Calculated properties

When Cs3TiF7 (P4/mbm) (-1.2% biaxial strain in the (001) plane) is calculated with PET-MAD-S 1.6 (machine-learned potential), the volume is 19.9 Å³/atom. Experimentally, unstrained Cs3TiF7 (P4/mbm) has a volume of 20.60 Å³/atom (diffraction).
We ran PBE+D3(BJ) on ordered GaTe₀.₃₇₅Se₀.₃₇₅S₀.₂₅ (Pm) (+6.75% [100]/[010] shear strain) and found that its mean distance to the nearest neighbour is 2.462 Å, its shortest distance from Se to its first shell of neighbours is 2.470 Å and its longest distance from Se to its first shell of neighbours is 2.540 Å.